## LuNiZnIn intermetallic [F-43m]
PET-OMat-S (machine-learned potential) results
bulk modulus K: 90 GPa

## ReMoS2Te2 [P3m1], Bi substituting for Te (next to 3 Re), 1 in 8
optB88-vdW results
D(E) averaged from about 0.4 eV below to about 0.4 eV above E$_F$: 0.321 states/eV per atom

## Pb$_6$SeS$_5$ [C2/m]
HSE06 results
calculated E$_g$^dir: 0.998 eV

## gallium aluminum arsenide (GaAl$_2$As$_3$) [Imm2]
PBE results
remark: doubtful: it includes the strain energy of another functional's geometry
formation energy per atom: -0.43 eV per atom

## In2AlP2As [P3m1]
PBEsol results
bulk modulus K: 69 GPa

## silicon (Si)
SevenNet-l3i5 (machine-learned potential) results
Hill shear modulus: 48.13 GPa
Hill-averaged Young's modulus: 123.0 GPa
second-order elastic constant C$_{11}$: 141.9 GPa
second-order elastic constant C$_{12}$: 67.77 GPa
second-order elastic constant C$_{44}$: 57.34 GPa
Hill-averaged Poisson ratio: 0.278
experimental value: shear modulus = 66.7 GPa (298 K, Voigt-Reuss-Hill average), Young's modulus = 163 GPa (single crystal, listed for {111} crack plane), C11 = 165.7 GPa (single crystal, 298 K, adiabatic), C12 = 64 GPa (cubic, single crystal, 298 K), C44 = 79.6 GPa (cubic, single crystal, 298 K), Poisson's ratio = 0.279

## Al5P3As2 [Imm2], (100) surface, 7.9 Å film
HSE06@PBE results
calculated bandgap: 2.06 eV

## niobium phosphide (NbP) [I4$_1$md]
r2SCAN results
formation energy per atom: -1.10 eV per atom

## WSSe [P-3m1], 2D sheet, 1 layer
PBE results
remark: doubtful
ionization potential (IP): 5.64 eV

## chalcopyrite copper gallium diselenide [I-42d], (110) surface plane, 11.9 Å film
SCAN results
ionization potential (IP): 5.30 eV

## MoVS$_2$Se$_2$ [P-6m2], $\mathrm{Mo_{V}}^{0}$ center, 24-atom cell
PBE+D3(BJ) results
remark: doubtful
D(E) averaged from about 0.4 eV below to about 0.4 eV above E$_F$: 0.377 states/eV per atom

## iridium (Ir), (110) surface plane, 8.2 Å film
revPBE results
D(E) averaged from about 0.2 eV below to about 0.2 eV above E$_F$: 1.256 states/eV per atom

## SiZrO$_4$ [I-4m2], under -3.6% of biaxial strain in the (001) plane (on the ordered crystal's own axes)
vdW-DF-C09 results
calculated largest gap near E$_F$: 3.194 eV
calculated HOMO-LUMO energy gap ΔE$_{HL}$: 3.194 eV
experimental value: unstrained SiZrO4 (body-centred tetragonal, I41/amd): band gap = 6.5 eV (approximate)

## manganese pyrovanadate (Mn$_2$V$_2$O$_7$) [C2/m]
MACE-MPA-0 (machine-learned potential) results
mean atomic volume: 13.5 Å³/atom
experimental value: volume = 12.85 Å³/atom (diffraction)

## YInScAlN4 [Cm]
LDA results
remark: doubtful
orientationally averaged effective hole mass (harmonic average): 1.994 m_e

## SnPtSeS$_3$, 2D sheet
HSE06@PBE results
electron affinity (EA): 4.49 eV

## ordered Ta$_{0.5}$Nb$_{0.5}$N [P-6], $\mathrm{C_{N}}$ center, 16.7% C
PBEsol results
lattice parameter along the a axis: 5.203 angstrom
lattice parameter c: 5.799 angstrom
mean dopant–neighbour distance over the 5 closest atoms: 2.142 angstrom
per-atom volume change ΔV/V$_0$: 0.985 %

## zirconium monosulfide (ZrS) [P6$_3$/mmc]
r2SCAN results
D(E) averaged from about 0.2 eV below to about 0.2 eV above E$_F$: 0.390 states/eV per atom
average band velocity magnitude at E$_F$: 3.868 10⁵ m/s

## ordered ZnS$_{0.5}$Se$_{0.5}$ [P-4m2], $\mathrm{Al_{Zn}}$ center (next to 4 S), 1 in 16
vdW-DF2 results
calculated largest gap near E$_F$: 1.657 eV
calculated HOMO-LUMO energy gap ΔE$_{HL}$: 0.000 eV

## cadmium zinc sulfide (CdZn$_2$S$_3$) [I-4m2], (100) surface plane, 3.9 Å film
HSE06@PBE results
calculated E$_g$^dir: 3.376 eV

## ordered KCl$_{0.75}$Br$_{0.25}$ [R-3m], $\mathrm{Ca_{K}}$ center (next to 6 Cl), under +1% of biaxial strain in the (0001) plane ({111} on the underlying cubic axes), 1 in 16
PBE results
remark: doubtful: it includes the strain energy of another functional's geometry
substitution energy E$_{sub}$: 1.18 eV

## C40 tungsten disilicide, (0001) surface plane, 11.1 Å film
PBE results
surface energy per unit area: 1.90 J m-2

## HfTiN2 [P4/mmm], (110) surface, 4.4 Å film
PBE results
remark: doubtful: it includes the strain energy of another functional's geometry
surface energy per unit area: 1.38 J m-2

## InBP2 [R3m]
MACE-MPA-0 (machine-learned potential) results
second-order elastic constant C$_{44}$: 23.90 GPa
Hill-averaged Poisson ratio: 0.358
Vickers hardness H$_V$ from an empirical formula: 3.392 GPa
polycrystalline longitudinal elastic wave velocity v$_l$: 4.883 km s⁻¹
aggregate shear-wave velocity V$_S$: 2.296 km s⁻¹
Debye characteristic temperature from elastic data: 292.1 K